Computed values

ZrTi4C5 (I4/m) / DFT (r2SCAN) / volume: 10.8 Å³/atom
BaTeI (Immm) / DFT (r2SCAN) / volume: 44.8 Å³/atom
Zn₂RuY₂ (I4/mmm) / BEEF-vdW / volume: 20.6 Å³/atom
RhIr2Mg3 (P4/mmm) / optB88-vdW / volume: 15.2 Å³/atom
TiSnSe4 (C2/m), +1.2% biaxial strain in the (100) plane / HSE06+D3(BJ) / volume: 23.1 Å³/atom
SiSn (P-6m2), at 0.5 GPa / SCAN0 (remark: doubtful: the cell may not be fully relaxed) / volume: 26.3 Å³/atom
PdSr₂ (I4/mmm) / DFT (r2SCAN) / volume: 34.7 Å³/atom
GaAs (P63/mmc) / GFN1-xTB (tight binding) / volume: 19.8 Å³/atom; vs experiment: GaAs (F-43m): volume = 22.59 Å³/atom (diffraction)
Mg₂Sb₂Se₃SI₂ (Cm) / vdW-DF / volume: 30.2 Å³/atom
PdNbGe (P6̄2m) / DFT-PBEsol / volume: 15.6 Å³/atom
In2Ga3AlNP5 (Cm) / r2SCAN0 / volume: 20.0 Å³/atom
TiIn₂ZnO₆ (R3), -3% uniaxial deformation along [0001] / SevenNet-l3i5 (machine-learned potential) / volume: 12.1 Å³/atom
TiTaCr4 (F-43m), -2% biaxial strain in the (110) plane / SCAN+rVV10 / volume: 12.9 Å³/atom
FeInPbF₆ (P3m1) / LDA+U / volume: 13.2 Å³/atom
Mg₂GeO₄ (I4̄2m) / MACE-MPA-0 (machine-learned potential) / volume: 13.9 Å³/atom; vs experiment: Mg2GeO4 (Fd-3m): volume = 10.01 Å³/atom (diffraction)
Hg₃ZnS₂Te₂ (R3m) / vdW-DF2 / volume: 33.1 Å³/atom
Hf₃B₄ (Immm) / PET-OMat-S (machine-learned potential) / volume: 11.6 Å³/atom
InPS₂Se₂ (C2) / TM / volume: 25.5 Å³/atom
Cu₃Rh₂IrMg₆ (C2/m) / DFT (r2SCAN) / volume: 14.8 Å³/atom
Lu2BrClI4 (Pm) / HSE06+D3(BJ) / volume: 33.3 Å³/atom
Hf2V2CN2 (Imm2) / r2SCAN+SOC / volume: 11.7 Å³/atom
Zn₃HgTeSe₃ (Pm) / Stillinger-Weber (force field) / volume: 25.4 Å³/atom
Sn₃WHf₂ (R3̄m) / DFT-PBEsol / volume: 20.6 Å³/atom
Na₂TeCl₄I₂ (I4/m) / DFT (r2SCAN) / volume: 33.8 Å³/atom
2H-YCuO2 (P63/mmc), -0.8% biaxial strain in the (10-10) plane / WC / volume: 15.0 Å³/atom
Ni₈CrV (P4/m), -2.4% biaxial strain parallel to (001) / DFT (r2SCAN) / volume: 10.4 Å³/atom
AlLa₃O (Pm3̄m) / DFT (LDA) / volume: 23.9 Å³/atom
Cu₂Mg₂Ba (Fmmm) / MS0 / volume: 23.4 Å³/atom
Ag₂Li₂SeS (Pm) / vdW-DF-C09 / volume: 18.8 Å³/atom
AlGa₂MgSr (I4̄m2) / DFT (r2SCAN) / volume: 22.2 Å³/atom
RhSrO₆I (P312) / DFT (r2SCAN) / volume: 14.0 Å³/atom
BiInO3 (R3c) / hybrid DFT (HSE06) / volume: 14.6 Å³/atom; vs experiment: BiInO3 (Pna21): volume = 13.99 Å³/atom (diffraction)